Simulation summary

r2SCAN predicts that Ag replacing Cu (Ag(Cu)) in chalcopyrite copper indium ditelluride (1 of 8 replaced) has a substitutional energy of 0.0 eV.

rev-vdW-DF2 predicts that Cd replacing Ag (Cd(Ag)) in orthorhombic Sn5Ag in Fmmm (1 of 4 replaced) has a DOS near EF (about ±0.4 eV) of 0.460 states/eV per atom.

As measured, undoped ZnTe (F-43m) has a band gap of 2.39 eV (2 K). SOGGA11 predicts that vanadium replacing Zn in zinc-blende ZnTe (25% V doping) (remark: doubtful) has a calculated largest eigenvalue gap in the neighborhood of the Fermi level of 0.548 eV.

LDA gives rhombohedral LaBaTe2 in R3m a DOS near EF (about ±0.4 eV) of 0.539 states/eV per atom.

rVV10+SOC gives a (0001) slab of Cu4Co (approximately 10 Å thick, {111} in cubic notation, with iron replacing the outermost copper) a net magnetic moment μ of 1.3 μB/atom.

HISS gives the (010) facet of monoclinic TaSrBa2O6 in C2/m (film 9.1 angstroms in thickness) a calculated band gap of 0.0 eV.

vdW-DF-cx predicts that Cu3Ru3NbIr in P3m1 (remark: doubtful: it includes the strain energy of another functional's geometry) has a Cu3Ru3Ir2–Cu3Ru3Nb2 mixing energy (P-3m1 endmembers as reference) of 10.40 meV atom⁻¹.

HSE06 gives monoclinic Ca7Ba2Se3Te6 in Cm (remark: doubtful) an electron band mass of 0.36 m0.

optB88-vdW predicts that Re replacing Pd (Re(Pd)) in pyrite-type palladium diselenide (1 of 8 replaced) has a DOS near EF (about ±0.4 eV) of 0.563 states/eV per atom.

MACE-MPA-0 (machine-learned potential) gives Ta substituting for Nb in Nb2WCo9 in P4/mmm (1 in 8) a substitutional energy of -0.4 eV.

HSE06 predicts that a neutral O vacancy in BaRhBiO6 in P312 (27-atom cell) has a calculated gap between the highest occupied and lowest unoccupied levels of 0.797 eV, a total spin magnetic moment of the cell of 4 μ_B and a largest on-site spin moment of 1.106 μ_B.

Experiment gives undoped SnCl2 (Pnma) a band gap of 3.9 eV. HSE06@PBE gives Au replacing Sn (Au(Sn)) in cotunnite-type tin dichloride (1 of 8 replaced) a calculated largest eigenvalue gap in the neighborhood of the Fermi level of 1.905 eV, a calculated gap between the highest occupied and lowest unoccupied levels of 1.500 eV, a total spin magnetic moment of the cell of 1 μ_B and a largest on-site spin moment of 0.416 μ_B.

r2SCAN predicts that a neutral Zr vacancy defect (Vac(Zr)) in cubic ZrY3O in Pm-3m (relative to the pure elements, supercell of 40 atoms) has a defect formation enthalpy ΔHf of 0.8 eV.

r2SCAN predicts that the (10-10) facet of trigonal Zn2Ni3Ti in P-3m1 (film 10.6 angstroms in thickness) has a DOS near EF (about ±0.2 eV) of 0.669 states/eV per atom.

vdW-DF2 predicts that a neutral Al vacancy defect (Vac(Al)) (14-fold site) in orthorhombic Al3PtRu2 in Cmmm (relative to the pure elements, supercell of 24 atoms) (remark: doubtful: it includes the strain energy of another functional's geometry) has a defect formation enthalpy ΔHf of 3.1 eV.

r2SCAN gives TiWO3 in C2/m an average volume per atom of 11 A^3/atom.

r2SCAN-L predicts that a neutral Sn antisite on the Au site (Sn(Au)) in tetragonal SnZnAu2Sr in I-4m2 (relative to the pure elements, supercell of 25 atoms) (remark: doubtful: it includes the strain energy of another functional's geometry) has a defect formation enthalpy ΔHf of 0.5 eV.

r2SCAN gives Ag replacing Pt (Ag(Pt)) in tetragonal In3PtY4 in P4/mmm (1 of 4 replaced) a unit cell dimension a of 3.562 angstrom, a lattice parameter c of 15.97 angstrom, a ⟨dNN⟩ (dopant site, 8-fold coordination) of 3.080 angstrom and a volume change per atom of 0.681 %.

HSE03+SOC gives the (10-10) facet of hexagonal Zn3S2Te in P63mc (film 3.4 angstroms in thickness) (remark: doubtful: it includes the strain energy of another functional's geometry) a surface energy of 0.4 J m⁻².

r2SCAN predicts that Mn2CoIrNi5 in Cm has an average volume per atom of 12 A^3/atom.

PBEsol predicts that Zr substituting for Hf in HfTaB4 in P6/mmm (1 in 4) has a substitutional energy of 0.0 eV.

SevenNet-0 (machine-learned potential) predicts that orthorhombic Bi2SnBa2 in Immm has a Voigt–Reuss–Hill shear modulus of 10.34 GPa, an isotropic Young's modulus in the Voigt–Reuss–Hill (VRH) scheme of 27.74 GPa, a ν_VRH of 0.341, a polycrystalline longitudinal sound velocity of 2.505 km/s, a S-wave velocity of the polycrystalline material of 1.230 km/s and a Debye temperature from elastic wave velocities of 120.8 K.

PBEsol gives Cd replacing In (Cd(In)) (next to 3 As and 1 P) in monoclinic GaIn4P2As3 in C2 (1 of 12 replaced) a substitutional energy of 0.9 eV.

rSCAN predicts that orthorhombic Pd4Zr3SbPAs2 in Fmm2 (remark: doubtful: it includes the strain energy of another functional's geometry) has an E_form of -0.8 eV/atom.

WC predicts that neutral O in an interstitial position (O(i)) in triclinic SnPb7S6Se2 in P-1 (relative to the pure elements, supercell of 32 atoms) (remark: doubtful: it includes the strain energy of another functional's geometry) has a defect formation enthalpy ΔHf of -0.2 eV.

HSE03 gives the (100) facet of tetragonal CrMn2CGe in I4/mcm (film 5.2 angstroms in thickness) a net magnetic moment μ of 1.9 μB/atom.

DD-r2SCANH predicts that a neutral S interstitial in Na5InS4 in P21/m (40-atom cell) has a calculated largest eigenvalue gap in the neighborhood of the Fermi level of 3.916 eV and a calculated gap between the highest occupied and lowest unoccupied levels of 3.916 eV.

r2SCAN gives the (010) facet of monoclinic Ga4N2PAs in Cm (film 5.3 angstroms in thickness) an IP of 5.4 eV.

vdW-DF3-opt2 gives monoclinic GaBi3S3TeSe2 in Pm (remark: doubtful: it includes the strain energy of another functional's geometry) a Bi3GaS3Te3–Bi3GaS3Se3 mixing energy (Pm endmembers as reference) of 5.408 meV atom⁻¹.

r2SCAN+D3(BJ)-ATM gives a neutral Ta vacancy defect (Va(Ta)) (site 2 of 2) in hexagonal VTa3N4 in P-6m2 (supercell of 32 atoms) (remark: doubtful) a total spin magnetic moment of the cell of 0.188 μ_B and a largest on-site spin moment of 0.036 μ_B.

GAM gives tetragonal In3CuLa in I4mm a DOS near EF (about ±0.2 eV) of 0.348 states/eV per atom.

r2SCAN+D3(BJ)-ATM gives a neutral Ag interstitial in ZnN6 in P1 (28-atom cell, Zn-rich) (remark: doubtful: it includes the strain energy of another functional's geometry) a defect formation enthalpy ΔHf of 2.8 eV.